Computed values

r2SCAN+rVV10 run on rock salt zirconium(III) nitride finished: isotropic shear modulus = 159 GPa, orientation-averaged Young's modulus = 399 GPa, ν (polycrystalline) = 0.253, single-crystal elastic constant C11 = 571 GPa, single-crystal elastic constant C12 = 118 GPa, single-crystal elastic constant C13 = 118 GPa [measured: shear modulus 157 GPa (cubic rocksalt), Young's modulus 510 GPa (fcc), Poisson's ratio 0.26, C11 471 GPa (295 K, neutron scattering), C12 88 GPa (295 K, neutron scattering)]
HSEsol run on CsGdZnTe3 (space group Cmcm) finished: unit cell dimension a = 4.405 angstrom, lattice parameter b = 16.752 angstrom, cell length c = 11.676 angstrom [measured: a = 4.416, b = 16.715, c = 11.699 Å (153 K, diffraction, on the paper's own axes)]
r2SCAN0 run on fluorite-type lanthanum dihydride finished: volume per atom = 15.2 A^3/atom [measured: volume 15.17 Å³/atom (diffraction)]
PBE0 run on spinel manganous ferrite (space group Fd-3m), after r2SCAN+U structural relaxation finished: calculated direct gap E_g^dir = 2.36 eV
r2SCANh run on gamma-tritin tetranitride finished: calculated direct gap E_g^dir = 1.69 eV [measured: band gap 1.6 eV (powder, soft X-ray absorption and emission spectroscopy)]
r2SCAN+D4 run on sinoite (disilicon dinitride oxide) finished: incompressibility = 129 GPa
r2SCAN+rVV10 run on beta-alumina (NaAl11O17) finished: formation energy per atom = -3.27 eV/atom
rVV10 run on cubic triiron tetraoxide finished: formation energy per atom = -1.42 eV/atom [measured: formation enthalpy -1118.4 kJ/mol, or -1.6559 eV/atom]
revPBE run on Li2O (space group Fm-3m) finished: calculated band-gap energy = 5.01 eV [measured: band gap 8.0 eV (single crystal)]
HSE06, corrected for spin-orbit coupling run on orthorhombic zinc monoantimonide (space group Pbca) finished: calculated direct gap E_g^dir = 0.93 eV
r²SCAN run on NbIr (space group P4/mmm) finished: unit cell dimension a = 2.861 angstrom, cell length c = 3.869 angstrom [measured: a = 2.848, c = 3.863 Å (diffraction)]
HSE06+D3 run on beta-HfB2O5 finished: single-crystal elastic constant C33 = 478 GPa, single-crystal elastic constant C44 = 165 GPa, single-crystal elastic constant C66 = 141 GPa
revPBE+D3 run on Pr2Te4O11 (space group C2/c) finished: volume per atom = 15.4 A^3/atom [measured: volume 15.30 Å³/atom (diffraction)]
HLE17 run on altaite (lead monotelluride), structure relaxed with r2SCAN+rVV10 finished: calculated direct gap E_g^dir = 1.36 eV [measured: smallest direct gap 0.32 eV (rocksalt, 300 K, direct)]
r²SCAN run on rock-salt BaS (space group Fm-3m), on the r2SCAN+D4 structure (remark: of the electrons alone, at long wavelengths) finished: index of refraction = 2.10, double refraction = 0.000 [measured: refractive index 2.155 (at 589 nm)]
SCAN run on AlB2-type ScB2 (space group P6/mmm) finished: single-crystal elastic constant C33 = 397 GPa, single-crystal elastic constant C44 = 191 GPa, single-crystal elastic constant C66 = 237 GPa
GGA-PBE run on α-lithium iridate finished: volume per atom = 9.2 A^3/atom
revPBE+D3 run on orthorhombic indium orthovanadate finished: volume per atom = 13.7 A^3/atom [measured: volume 13.53 Å³/atom (diffraction)]
revPBE+D3 run on pyrite-type silicon diphosphide finished: unit cell dimension a = 5.618 angstrom [measured: a = 5.681 Å (diffraction)]
rev-vdW-DF2 run on rock salt neodymium(III) nitride finished: unit cell dimension a = 5.139 angstrom [measured: a = 5.15 Å (NaCl type)]
PBE+D3 run on bcc columbium finished: unit cell dimension a = 3.265 angstrom [measured: a = 3.301 Å (bcc, 298 K)]
r2SCAN+D3 run on zinc blende cadmium(II) selenide finished: calculated band-gap energy = 1.07 eV [measured: band gap 1.7 eV (zincblende, 300 K)]
MS2 run on B20 cobalt monosilicide finished: spin magnetic moment of Co = 0.00 Bohr magnetons
optB88-vdW run on PdPb2 (space group I4/mcm) finished: unit cell dimension a = 7.006 angstrom, cell length c = 5.938 angstrom [measured: a = 6.84, c = 5.82 Å (CuAl2 type (C16))]
GGA-PBE run on C40 CrSi2 (space group P6222) finished: formation energy per atom = -0.35 eV/atom [measured: formation enthalpy -23.1 kcal/mol (298 K)]
vdW-DF3-opt2 run on tungsten(IV) chloride (space group C2/m) finished: volume per atom = 22.7 A^3/atom
r2SCAN+D3 run on dicalcium cuprate (space group Immm) finished: spin magnetic moment of Cu = 0.48 Bohr magnetons [measured: ordered moment 0.1 μB (for Cu, approximate value)]
HSE run on SrMgF4 (space group P21), on the r2SCAN structure finished: calculated band-gap energy = 9.07 eV
SCAN run on beta-triniobium octabromide finished: volume per atom = 26.8 A^3/atom [measured: volume 25.64 Å³/atom (diffraction)]
DFT-LDA run on thallium monochloride (space group Pm-3m) (remark: without LO-TO splitting) finished: top zone-centre optical mode = 64 1/cm [measured: zone-centre TO phonon 63.7 cm⁻¹ (table mostly at 300 K)]
r²SCAN run on FeCr2O4 (space group Fd-3m) finished: incompressibility = 195 GPa [measured: bulk modulus 203.3 GPa (chromite, spinel, single crystal, 298 K, adiabatic)]
vdW-DF3-opt2 run on Sc5Si3 (space group P63/mcm) finished: volume per atom = 19.3 A^3/atom